compound; symmetry; system; functional; remark; result; measured
AuMn2Zn; I-4m2; -; MACE-MPA-0 (machine-learned potential); not the ground state; lowest optical phonon at the zone centre (negative if imaginary) 100.9 cm⁻¹; -
Pt5Ga; C2/m; -; MACE-MPA-0 (machine-learned potential); without LO-TO splitting; top optical phonon 193 cm⁻¹; -
Pb2SnSTeSe; Imm2; -; PBEsol+SOC; doubtful: it includes the strain energy of another functional's geometry; energy of formation -0.38 eV per atom; -
LaMnSi; P4/nmm; -; PBEsol+DMFT; -; "largest lasting moment of a d shell in the paramagnet 1.909 μB; largest instantaneous moment of a d shell 2.620 μB"; -
AlLaZnIn2; I4mm; -; SevenNet-0 (machine-learned potential); -; "shear modulus (Hill average) 10.63 GPa; Young's modulus (Hill average) 29.91 GPa; elastic constant C11 66.22 GPa; elastic constant C12 46.07 GPa; elastic constant C13 47.05 GPa; elastic constant C33 69.45 GPa"; -
Ta3NbSb4O4; P1; -; MACE-MPA-0 (machine-learned potential); -; volume 18.3 Å³ per atom; -
CaLiP; P63/mmc; -; MACE-MPA-0 (machine-learned potential); -; "elastic constant C44 34.46 GPa; Poisson's ratio (Hill average) 0.194; longitudinal speed of sound in a polycrystal 6.448 km/s; transverse speed of sound in a polycrystal 3.975 km/s; elastic Debye temperature 486.6 K"; -
aluminum monoxycarbide; I-42d; -; DFT (r2SCAN); -; mean electron mass 0.38 electron masses; -
Pd5Sn; C2/m; -; DFT-LDA; -; density of states within about 0.2 eV of the Fermi level 0.616 states/eV per atom; -
Na2MoO2Te2; C2/c; -; hybrid DFT (HSE06); -; calculated band gap 1.76 eV; -
CdSiN2; I-42d; -; DFT-LDA; -; calculated smallest direct gap 2.436 eV; -
C54 titanium disilicide; -; biaxially strained by -1.6% in the (100) plane; r2SCAN+rVV10; -; "density of states within about 0.2 eV of the Fermi level 0.327 states/eV per atom; energy relative to the unstrained cell 9.553 meV/atom; mean in-plane stress, positive in tension -6.813 GPa"; -
tin dioxide; Ibam; -; vdW-DF-cx; -; volume 17.6 Å³ per atom; SnO2 (P42/mnm): volume 11.92 Å³/atom (diffraction)
RhPd; P-3m1; -; MACE-MPA-0 (machine-learned potential); -; volume 14.8 Å³ per atom; -
Sr2Ca4TeSe5; C2/m; -; hybrid DFT (HSE06); -; "density 4.130 g/cm³; mean distance to the nearest neighbour 3.022 Å; lattice constant a 22.51 Å; lattice constant b 4.330 Å; lattice constant c 7.510 Å; β of the conventional cell 109.5 °"; -
Sr2LiO2Br; R-3m; -; SG4; doubtful; hole mass (harmonic mean over directions) 3.396 m_e; -
SnSiO4; C2221; -; HSE06+BSE; -; "binding energy of the lowest direct exciton 1.285 eV; energy of the lowest bright exciton 3.937 eV; refractive index at 589 nm with excitons 1.718"; -
CsKLi2ZrSe4; P2; -3% uniaxial strain along [100]; DFT (r2SCAN); -; volume 30.5 Å³ per atom; -
TiAgAl5; P4/mmm; -; DFT (PBEsol); without LO-TO splitting; top optical phonon 328 cm⁻¹; -
NiPt5Cu4Ga2; C2/m; external pressure of 4 GPa; MACE-MPA-0 (machine-learned potential); -; lowest optical phonon at the zone centre (negative if imaginary) 42.80 cm⁻¹; -
LiCuInAlTe4; I-4; -; PET-MAD-S 1.6+D3(BJ) (machine-learned potential); -; "shear modulus (Hill average) 16.42 GPa; Young's modulus (Hill average) 43.26 GPa; elastic constant C11 51.87 GPa; elastic constant C12 32.41 GPa; elastic constant C13 33.11 GPa; elastic constant C33 54.94 GPa"; -
AlSF; P4/nmm; -; DFT (r2SCAN); -; "density 3.129 g/cm³; mean distance to the nearest neighbour 2.260 Å; lattice constant a 3.209 Å; lattice constant c 8.042 Å; mean distance from the Al site to its 4 nearest neighbours 2.146 Å"; -
La4Lu2O9; P3m1; -; hybrid DFT (HSE06); -; mean electron mass 1.71 electron masses; -
Zn3S2Te; I-4m2; -1.5% uniaxial deformation along [001]; Stillinger-Weber (force field); -; volume 22.7 Å³ per atom; -